Simulation summary

GaAl2P3 (space group I-4m2) | GGA-PBEsol | K0 86 GPa
Hf2PtNiGe2 (space group P-4m2), biaxially strained by +1% in the (001) plane | GGA-PBE | calculated bandgap energy 0.32 eV
In6P5As (space group C222) | LDA | hole eff. mass (directional harmonic avg.) 0.073 m_0
MnNiP (space group P-62m) | PET-OMat-S (machine-learned potential) | mean atomic volume 11.3 Å^3/atom
Nb2Ti2CN (space group Pm) | GGA-PBE | average Nb-site bond length (3 nearest neighbors) 2.179 Å
CdSiN2 (space group P3m1), at 3 GPa | PET-MAD-S 1.6 (machine-learned potential) | mean atomic volume 11.9 Å^3/atom
Ti3Fe6Sn2C (space group P-3m1) | LDA (remark: doubtful: it includes the strain energy of another functional's geometry) | enthalpy of formation -0.13 eV atom⁻¹
Ge2CO6 (space group C222) | LDA (remark: doubtful) | hole eff. mass (directional harmonic avg.) 2.812 m_0
orthorhombic tridymite (SiO2) (space group C2221), +1% uniaxial strain along [010] | GGA-PBE | maximum first-shell Si–neighbour separation r_max 1.626 Å | average strain perpendicular to the loading direction -0.087 %
AlSb (space group Pmmn), -1.6% biaxial strain in the (100) plane | GGA-PBE | maximum first-shell Al–neighbour separation r_max 2.925 Å | lattice strain Δd/d0 of the (100) planes 1.429 %
In2O3 (space group Pnma) | GGA-PBE | ΔE (vs. Ia-3 phase) 223.2 meV per atom
BaMnF4 (space group Cmc21), spins alternating (001) planes | GGA-PBE | mean atomic volume 16.5 Å^3/atom [experiment: BaMnF4 (Cmc21): volume = 15.93 Å³/atom (245 K, diffraction)]
YGaN2 (space group P3m1), biaxially strained by +1.2% in the (0001) plane | r²SCAN (remark: doubtful) | average high-frequency dielectric constant 6.676
Sc2AlN3 (space group C2/m), ordered C2/m structure with 44% unlike-atom pairs | GGA-PBEsol | lattice constant a 10.14 Å | b 3.073 Å | lattice parameter c 8.723 Å | mass density 4.292 g/cm³ | mean nearest-neighbor separation 2.132 Å | interaxial angle β in the conventional cell 115.2 degrees
Ti4CN3 (space group R-3m), +3% biaxial (0001) strain at constant perpendicular cell length | GGA-PBEsol | mean nearest-neighbor separation 2.150 Å | minimum first-shell coordination distance d_min of N 2.146 Å | maximum first-shell N–neighbour separation r_max 2.179 Å
In2PtBi2 (space group C2/c) | PET-OMat-S (machine-learned potential) | G_Hill 15.88 GPa | VRH Young's modulus 43.38 GPa